Calculated properties

| compound | space group | case | theory | remark | result | observed |
|---|---|---|---|---|---|---|
| TiO2-II | Pbcn | Hf substituting for Ti, 1 in 16 | PBEsol | - | calculated widest gap near the Fermi level 2.710 eV; calculated gap between filled and empty levels 2.710 eV | TiO2 (Pbcn): band gap 3.18 eV (powder, nanostructure, valence-loss EELS and UV-VIS diffuse reflectance) |
| TiIn2CaO6 | R3 | neutral Va_Ti, supercell of 40 atoms | HSE03 | - | calculated widest gap near the Fermi level 2.236 eV; calculated gap between filled and empty levels 0.358 eV; net spin moment of the cell 4 μB; largest spin moment on one atom 0.616 μB | - |
| InBiZnS4 | Imma | neutral Va_In, supercell of 28 atoms | LDA | - | calculated widest gap near the Fermi level 0.665 eV; calculated gap between filled and empty levels 0.000 eV | - |
| CaOF | C2/m | N_O, N doping level: 12.5% | HSE06 | - | calculated widest gap near the Fermi level 2.527 eV; calculated gap between filled and empty levels 2.527 eV; net spin moment of the cell 1 μB; largest spin moment on one atom 0.380 μB | - |
| MgCaP2Se6 | - | neutral Mg_P in a sheet, supercell of 30 atoms | HSE06 | - | calculated widest gap near the Fermi level 1.833 eV; largest spin moment on one atom 0.368 μB | - |
| LiAlP2S6 | - | Se substituting for P in a sheet, 1 in 8 | sX-LDA | doubtful | calculated widest gap near the Fermi level 1.326 eV | - |
| MgIn2GeO6 | R3 | neutral In vacancy (site 2 of 2), 40-atom cell | RS-DDH | doubtful | calculated widest gap near the Fermi level 1.948 eV | - |
| As2S5 | C2/c | Sn_As, 1/8 substitution | HSE06+D3(BJ) | doubtful | calculated widest gap near the Fermi level 1.196 eV | undoped As2S5 (amorphous): optical gap 2.2 eV (optical absorption edge) |
| CuF3 | - | neutral Cu vacancy in a sheet, 32-atom cell | PBEsol | - | calculated widest gap near the Fermi level 0.587 eV | - |
| kesterite SnZnCu2S4 | - | - | HSE06 | - | calculated widest gap near the Fermi level 1.349 eV; calculated gap between filled and empty levels 1.349 eV | - |
| CuAg2PTe4 | I-4 | Cd_Ag (site 2 of 2), 1/8 substitution | HSE06 | - | calculated widest gap near the Fermi level 0.254 eV; calculated gap between filled and empty levels 0.000 eV | - |
| BeNaP | P-6m2 | In_Be, 1/12 substitution | PBEsol+D3(BJ) | - | calculated widest gap near the Fermi level 0.448 eV; calculated gap between filled and empty levels 0.000 eV | - |